First-principles data

| Crystal | Space group | System | Theory | Remark | Result | experiment |
|---|---|---|---|---|---|---|
| Si2CN4 | Aea2 | Rh substituting for Si, 6.25% Rh | B3PW91 | - | calculated largest gap near EF 1.921 eV; calculated energy separation between the highest filled and lowest empty states 1.921 eV; total magnetic moment per cell 1 Bohr magnetons; largest local spin magnetic moment μ_spin 0.464 Bohr magnetons | - |
| CMgN₂ | R3̄m, rhombohedral | Ge replacing Mg, 1 out of 13 | OFR2 | - | calculated largest gap near EF 3.246 eV; calculated energy separation between the highest filled and lowest empty states 3.246 eV | - |
| N₆OP₄ | Pnnm, orthorhombic | - | DD-r2SCANH | - | calculated largest gap near EF 7.554 eV; calculated energy separation between the highest filled and lowest empty states 7.554 eV | - |
| As₅Ga₅In₂Sb₂ | Cm, monoclinic | - | HISS | - | calculated largest gap near EF 0.359 eV; calculated energy separation between the highest filled and lowest empty states 0.359 eV | - |
| MgSeTeZn | R3m, rhombohedral | Sb replacing Se, 1 out of 7 | sX-LDA | - | calculated largest gap near EF 1.409 eV; calculated energy separation between the highest filled and lowest empty states 0.527 eV; total magnetic moment per cell 1 Bohr magnetons; largest local spin magnetic moment μ_spin 0.447 Bohr magnetons | - |
| Cr₂O₆SnZn | R3, rhombohedral | - | HSE06 | - | calculated largest gap near EF 3.992 eV; calculated energy separation between the highest filled and lowest empty states 3.992 eV; largest local spin magnetic moment μ_spin 2.628 Bohr magnetons | - |
| MoNNa₅O₄ | Cmcm, orthorhombic | P replacing N, 1 out of 4 | HSE06 | - | calculated largest gap near EF 3.236 eV; calculated energy separation between the highest filled and lowest empty states 3.236 eV | - |
| Ge₃Si | C2/m, monoclinic | Al replacing Ge (site 2 of 6), 4.17% Al doping | optB86b-vdW | - | calculated largest gap near EF 0.210 eV; calculated energy separation between the highest filled and lowest empty states 0.000 eV | - |
| AlAs₃Ga₃P | Pmm2, orthorhombic | neutral antisite P on the Al sublattice, simulation box of 32 atoms | DSH | - | calculated largest gap near EF 0.765 eV; calculated energy separation between the highest filled and lowest empty states 0.765 eV | - |
| BaSr2MoN4 | Pmn21 | - | HISS | - | calculated largest gap near EF 3.610 eV; calculated energy separation between the highest filled and lowest empty states 3.610 eV | - |
| INTh | - | Br replacing I in a sheet, 25% Br doping | TASK | - | calculated largest gap near EF 3.797 eV; calculated energy separation between the highest filled and lowest empty states 3.797 eV | - |
| Mg2PN3 | Cmc21 | Pb substituting for P, 1 in 8 | HSE06 | - | calculated largest gap near EF 3.951 eV; calculated energy separation between the highest filled and lowest empty states 0.000 eV | undoped Mg2PN3 (Cmc21): band gap = 5.3 eV (powder, N K-edge X-ray emission and absorption spectroscopy) |
| Ba₂O₅Sc₂ | Ima2, orthorhombic | neutral Cu in an interstitial position, simulation box of 36 atoms | HSE06 | - | calculated largest gap near EF 1.961 eV; calculated energy separation between the highest filled and lowest empty states 1.413 eV; total magnetic moment per cell 1 Bohr magnetons; largest local spin magnetic moment μ_spin 0.074 Bohr magnetons | - |
| tetragonal O₃PbTi | P4mm, tetragonal | - | CAM-B3LYP | - | calculated largest gap near EF 5.973 eV; calculated energy separation between the highest filled and lowest empty states 5.973 eV | - |
| AgCl₃K | C2/c, monoclinic | - | AM05 | - | calculated largest gap near EF 3.064 eV; calculated energy separation between the highest filled and lowest empty states 0.000 eV | - |
| SrSiO3 | Pm-3m | Bi substituting for Sr, 1 in 8 | HSEsol | - | calculated largest gap near EF 4.314 eV; calculated energy separation between the highest filled and lowest empty states 0.000 eV | - |
| RbMgBiCl6 | P312 | neutral Li interstitial, 27-atom cell | HSE06 | - | calculated largest gap near EF 2.220 eV; calculated energy separation between the highest filled and lowest empty states 2.031 eV; total magnetic moment per cell 1 Bohr magnetons; largest local spin magnetic moment μ_spin 0.469 Bohr magnetons | - |
| As2S5 | C2/c | Se substituting for S (site 2 of 3), 10% Se | DD-r2SCANH | - | calculated largest gap near EF 2.277 eV; calculated energy separation between the highest filled and lowest empty states 2.277 eV | undoped As2S5 (amorphous): optical gap = 2.2 eV (optical absorption edge) |
| Ba₂Ge₂MgO₇ | P4̄2₁m, tetragonal | Sn replacing Ge, 1 out of 4 | PBEsol | - | calculated largest gap near EF 3.196 eV; calculated energy separation between the highest filled and lowest empty states 3.196 eV | - |
| calcium titanate-type Al₂MgO₄ | - | Cd replacing Al, 1 out of 20 | HSE06 | - | calculated largest gap near EF 5.432 eV; calculated energy separation between the highest filled and lowest empty states 1.192 eV; total magnetic moment per cell 1 Bohr magnetons; largest local spin magnetic moment μ_spin 0.395 Bohr magnetons | - |
| Li2InGaTe4 | I-4 | - | PBEsol | - | calculated largest gap near EF 1.608 eV; calculated energy separation between the highest filled and lowest empty states 1.608 eV | - |
| BiO₃Y | R3c, rhombohedral | Br replacing O, 8.33% Br doping | HSE06 | - | calculated largest gap near EF 1.907 eV; calculated energy separation between the highest filled and lowest empty states 1.208 eV; total magnetic moment per cell 1 Bohr magnetons; largest local spin magnetic moment μ_spin 0.412 Bohr magnetons | BiO3Y (defective fluorite-type cubic, Fm-3m): smallest direct gap = 3.6 eV (film, spectroscopic ellipsometry and optical transmission) |
| O₆Sc₂TiV | R3, rhombohedral | - | SCAN | not the ground state | calculated largest gap near EF 2.909 eV; calculated energy separation between the highest filled and lowest empty states 0.739 eV | - |
| eulytine (Bi₄O₁₂Si₃) | - | Ir replacing Si, 1 out of 6 | revM11 | doubtful | calculated largest gap near EF 7.936 eV | undoped Bi4O12Si3 (I-43d): optical gap = 4.35 eV (single crystal, transmission cut-off wavelength) |